hexagonal trisodium antimonide (space group P6$_{3}$/mmc, no. 194) / r²SCAN+rVV10 / theoretical band gap: 0.98 eV [lab value: band gap 1.1 eV (α)]
marcasite-type OsP2 (space group Pnnm) / AM05 / theoretical band gap: 0.78 eV [lab value: band gap 1.13 eV (powder, 298 K, diffuse reflectance)]
Cs2MgGe3Se8 (space group P212121) / LAK / theoretical band gap: 2.05 eV [lab value: band gap 2.04 eV (orthorhombic)]
Tl2Ba2CaCu2O8 (space group I4/mmm) / HSE / theoretical band gap: 1.30 eV
Sr-åkermanite (Sr2MgSi2O7) (space group P-421m), on the r2SCAN structure / PBE0 / theoretical band gap: 7.06 eV [lab value: optical gap 7.29 eV (powder, 10 K, host exciton peak in synchrotron VUV excitation spectrum)]
tetragonal scheelite bismuth orthovanadate (space group I4$_{1}$/a, no. 88) / r²SCAN, corrected for spin-orbit coupling / theoretical band gap: 2.28 eV
pyrochlore silver metaantimonate, geometry: r2SCAN / DD-r²SCANH with spin-orbit coupling / theoretical band gap: 2.98 eV [lab value: band gap 2.3 eV (powder, spectroscopic ellipsometry)]
chalcopyrite copper gallium ditelluride (space group I-42d, no. 122) / BEEF-vdW / theoretical band gap: 0.09 eV [lab value: band gap 1.23 eV (chalcopyrite)]
alpha-sodium metathioantimonite, geometry: r2SCAN / LC-ωPBE / theoretical band gap: 5.85 eV [lab value: optical gap 1.73 eV (at room temperature, by diffuse reflectance, on a powder)]
antifluorite Li2Se (space group Fm-3m) / HSE06+D3 / theoretical band gap: 3.73 eV
thiospinel V$_{2}$CuS$_{4}$ / B3LYP / theoretical band gap: 0.00 eV [lab value: band gap 0 eV (spinel, a metal, no gap)]
nickel sulphate (space group Cmcm, no. 63) / PBE0 / theoretical band gap: 5.79 eV
CaMg2Bi2 (space group P-3m1) / B3LYP / theoretical band gap: 1.44 eV
orpiment (diarsenic trisulfide) (space group P2$_{1}$/c, no. 14), r2SCAN+rVV10 optimized structure / HSE06 with spin-orbit coupling / theoretical band gap: 2.71 eV [lab value: band gap 2.5 eV (monoclinic)]
spinel manganese thiochromite (space group Fd-3m, no. 227) / vdW-DF-cx / theoretical band gap: 0.15 eV
niobium(V) iodide (space group P-1, no. 2) / HSE / theoretical band gap: 1.69 eV [lab value: NbI5 (phase not stated): band gap 1.0 eV]